Ag4CuSi in No. 123 was studied in r²SCAN, where its DOS within ~0.2 eV of EF equals 0.345 states/eV per atom, its free-carrier plasma energy averaged over all directions equals 6.305 eV, its Drude plasma frequency for light polarized in the basal plane equals 6.590 eV, its ħω_p,c equals 5.692 eV, its ⟨ρλ⟩ (orientational average) equals 11.98 10⁻¹⁶ Ω m² and its product of resistivity and electron mean free path in the ab plane equals 11.24 10⁻¹⁶ Ω m².
AgH3NBr in P21/m was studied in PET-MAD-S 1.6 (machine-learned potential), where its cell volume per atom equals 14 Å^3/atom. When it is measured, the volume is 13.75 Å³/atom (100 K, diffraction).